{"formula": "Nb2WO6", "sg": "P42/mnm", "xc": "r²SCAN+U", "volume [Å³ per atom]": 11.9}
{"formula": "Pd3Pt", "sg": "P-6m2", "xc": "DFT-r2SCAN", "volume [Å³ per atom]": 15.1}
{"formula": "Cs6WCl12", "sg": "R-3", "xc": "r²SCAN+rVV10", "volume [Å³ per atom]": 43.8}
{"formula": "CuReO3F2", "sg": "P21/m", "xc": "DFT-r2SCAN", "volume [Å³ per atom]": 13.0}
{"formula": "BaAgScTe3", "sg": "P21/m", "xc": "r²SCAN+rVV10", "volume [Å³ per atom]": 31.0}
{"formula": "NaCdSe", "sg": "P-1", "xc": "r²SCAN+rVV10", "volume [Å³ per atom]": 24.4}
{"formula": "Sc3PtN", "sg": "Pm-3m", "xc": "DFT-r2SCAN", "volume [Å³ per atom]": 16.4}
{"formula": "NdZnB5O10", "sg": "P21/c", "xc": "DFT-r2SCAN", "volume [Å³ per atom]": 9.2, "measured": "volume 9.18 Å³/atom (diffraction)"}